Calculated properties

Formula; Space group; Case; expt.; Theory; Remark; Result
SnSi₆C; No. 156; -; -; v2-sregTM; doubtful: the k-mesh, or the interpolation on it, may be too coarse; density of states within about 0.4 eV of the Fermi level 0.147 states/eV per atom
BaOsO₃; No. 221; neutral Os vacancy, 35-atom cell; -; LDA; -; "density of states within about 0.4 eV of the Fermi level 0.559 states/eV per atom; net spin moment of the cell 0.000 μB; largest spin moment on one atom 0.000 μB"
Ti₅In₂; No. 12; neutral Ti vacancy (site 2 of 3), 28-atom cell; -; r²SCAN+D3(BJ)-ATM+SOC; -; density of states within about 0.4 eV of the Fermi level 1.115 states/eV per atom
Ni4ZnAl; C2/m; Co substituting for Ni (next to 3 Al, 7 Ni and 2 Zn), 1 in 24; -; r²SCAN; -; "density of states within about 0.4 eV of the Fermi level 0.950 states/eV per atom; spin polarisation near the Fermi level -9.94 %; net spin moment of the cell 2.653 μB; largest spin moment on one atom 1.830 μB"
Sc₄C₂SSe; No. 187; N at the C position, 1 in 8; -; N12; -; density of states within about 0.4 eV of the Fermi level 0.188 states/eV per atom
Mo₅RuIrAl; No. 25; neutral Ir vacancy, 32-atom cell; -; rev-vdW-DF2; -; density of states within about 0.4 eV of the Fermi level 0.754 states/eV per atom
L12 TaRh₃; -; Sb at the Rh position, 1 in 24; -; optB88-vdW; -; density of states within about 0.4 eV of the Fermi level 0.543 states/eV per atom
RuPt; No. 123; -; -; r²SCAN; -; density of states within about 0.4 eV of the Fermi level 1.302 states/eV per atom
MgHf₃N₄; No. 221; neutral N vacancy (next to 6 Hf), 32-atom cell; -; PBEsol; -; density of states within about 0.4 eV of the Fermi level 0.178 states/eV per atom
Y2Au4ZnGa3; P-4m2; neutral Au vacancy (site 3 of 3), 30-atom cell; -; optB88-vdW; -; density of states within about 0.4 eV of the Fermi level 0.529 states/eV per atom
Sn3Si2; Imma; neutral Sn-on-Si antisite (site 1 of 2), 30-atom cell; -; r²SCAN+rVV10; -; density of states within about 0.4 eV of the Fermi level 0.077 states/eV per atom
rutile VO2; P42/mnm; -; -; HSE06; -; "density of states within about 0.4 eV of the Fermi level 0.029 states/eV per atom; spin polarisation near the Fermi level 99.91 %; largest spin moment on one atom 0.891 μB"
NbMoS₂Se₂; -; 2D sheet; -; PBEsol; -; density of states within about 0.4 eV of the Fermi level 0.564 states/eV per atom
Zr₃Ti₂Pt; No. 65; -; -; vdW-DF-cx; -; density of states within about 0.4 eV of the Fermi level 1.218 states/eV per atom
LaVO3; R-3c; -; LaVO3 (distorted perovskite, Pnma): ordered moment 1.3 μB (for V, neutron scattering); r²SCAN-L; not the ground state; "density of states within about 0.4 eV of the Fermi level 0.473 states/eV per atom; spin polarisation near the Fermi level 99.82 %; largest spin moment on one atom 1.769 μB"
La2Ag4AlCdIn2; P4mm; -; -; r²SCAN; -; density of states within about 0.4 eV of the Fermi level 0.630 states/eV per atom